First-principles data

Compound & Symmetry & System & Method & Remark & Result & observed \\
\hline
In$_{2}$CdSiO$_{6}$ & R3 & +0.75% biaxial strain in the (0001) plane & EV93 & - & mean high-frequency relative permittivity 4.329; static refractive index n(0) averaged over directions 2.080; n$_{e}$ − n$_{o}$ -0.064 & - \\
BaLiP & P-6m2 & - & GGA-PBEsol & doubtful & mean high-frequency relative permittivity 9.597; static refractive index n(0) averaged over directions 3.098 & - \\
PbSbO2I & Cmcm & - & GGA-PBEsol & - & mean high-frequency relative permittivity 7.267; static refractive index n(0) averaged over directions 2.696 & - \\
MgHfIrTl & F-43m & - & PBEsol+D3(BJ)-ATM & doubtful & mean high-frequency relative permittivity 21.06; static refractive index n(0) averaged over directions 4.589 & - \\
Rb2SeCl4Br2 & I4/mmm & - & r²SCAN & - & mean high-frequency relative permittivity 3.591; static refractive index n(0) averaged over directions 1.895; n$_{e}$ − n$_{o}$ 0.128 & - \\
InLuK$_{2}$O$_{4}$ & P2/m & - & AM05 & - & mean high-frequency relative permittivity 3.804; static refractive index n(0) averaged over directions 1.950 & - \\
CdCaSrI$_{6}$ & P312 & - & LDA & - & mean high-frequency relative permittivity 4.480; static refractive index n(0) averaged over directions 2.117; n$_{e}$ − n$_{o}$ -0.099 & - \\
paratellurite (TeO$_{2}$) & - & - & LDA & - & mean high-frequency relative permittivity 5.475; static refractive index n(0) averaged over directions 2.340; n$_{e}$ − n$_{o}$ 0.162 & electronic permittivity 5.38 (alpha, tetragonal paratellurite, single crystal, along c, 300 K, FT-IR reflectance), refractive index 2.27 (at 633 nm), size of the birefringence 0.16 (paratellurite, single crystal, at 589 nm) \\
Hg$_{2}$CuBS$_{4}$ & I-4 & - & HLE16 & doubtful & mean high-frequency relative permittivity 7.370; static refractive index n(0) averaged over directions 2.715 & - \\
CaInAlCl6 & P312 & - & GGA-PBEsol & - & mean high-frequency relative permittivity 3.252; static refractive index n(0) averaged over directions 1.804; n$_{e}$ − n$_{o}$ 0.003 & - \\
Sc$_{2}$Rb$_{2}$F$_{4}$Br$_{3}$Cl & I4mm & - & r2SCAN+D3(BJ) & - & mean high-frequency relative permittivity 2.773; static refractive index n(0) averaged over directions 1.665; n$_{e}$ − n$_{o}$ 0.170 & - \\
SnGe3S8 & C2 & - & GGA-PBEsol & - & mean high-frequency relative permittivity 6.084; static refractive index n(0) averaged over directions 2.467 & - \\
Zn$_{4}$SnSe$_{5}$ & Imm2 & +0.5% biaxial strain in the (001) plane & GGA-PBEsol & doubtful & mean high-frequency relative permittivity 8.684; static refractive index n(0) averaged over directions 2.947 & - \\
TlAg$_{2}$CsCl$_{4}$ & P2/m & on the lattice of CsK2TlCl4 & AK13 & - & mean high-frequency relative permittivity 2.604; static refractive index n(0) averaged over directions 1.614 & - \\
Be2Sn2P3As & C2 & -2.4% biaxial strain in the (001) plane & r²SCAN & doubtful & mean high-frequency relative permittivity 10.23; static refractive index n(0) averaged over directions 3.198 & - \\
bromellite (BeO) & - & +2% uniaxial strain along [1-100] & LDA & - & mean high-frequency relative permittivity 3.119; static refractive index n(0) averaged over directions 1.766 & unstrained BeO (alpha, P63mc): electronic permittivity 3 (300 K, approximate); unstrained BeO (hexagonal, P63mc): refractive index 1.719 (293 K) \\
Al$_{2}$CaSe$_{3}$S & Ccc2 & - & r²SCAN & - & mean high-frequency relative permittivity 5.072; static refractive index n(0) averaged over directions 2.252 & - \\
AlGaInAs$_{3}$ & P6$_{3}$mc & - & r2SCAN+D4 & doubtful & mean high-frequency relative permittivity 10.41; static refractive index n(0) averaged over directions 3.227 & - \\
CaO & F-43m & - & GGA-PBEsol & - & mean high-frequency relative permittivity 3.339; static refractive index n(0) averaged over directions 1.827; n$_{e}$ − n$_{o}$ 0.000 & CaO (cubic, Fm-3m): refractive index 1.838 (at 589 nm, 298 K); CaO (rock-salt, Fm-3m): electronic permittivity 3.3 \\
Ga$_{2}$BP$_{3}$ & P3m1 & - & GGA-PBEsol & doubtful & mean high-frequency relative permittivity 10.72; directionally averaged lattice thermal conductivity κ$_{L}$ at 300 K 31.28 W/m-K; 300 K lattice thermal conductivity (LTC) transverse to the c axis 30.76 W/m-K; lattice contribution to the c-axis thermal conductivity at 300 K 32.32 W/m-K; average lattice thermal conductivity of the isotopically pure crystal at 300 K 32.88 W/m-K; static refractive index n(0) averaged over directions 3.274 & - \\
AlHg$_{2}$LiSe$_{4}$ & I-4 & - & GGA-PBEsol & doubtful & mean high-frequency relative permittivity 7.962; static refractive index n(0) averaged over directions 2.822 & - \\
GaSc$_{3}$Ca$_{2}$Te$_{8}$ & Pm & - & r²SCAN & doubtful & mean high-frequency relative permittivity 8.398; static refractive index n(0) averaged over directions 2.898 & - \\
ordered BeZn$_{1.5}$Cd$_{0.5}$Te$_{3}$ & P1 & - & r²SCAN & - & mean high-frequency relative permittivity 7.530; static refractive index n(0) averaged over directions 2.744 & - \\
Be$_{4}$CsP$_{3}$ & P4/mmm & - & GAM & doubtful & mean high-frequency relative permittivity 9.040; static refractive index n(0) averaged over directions 3.007 & - \\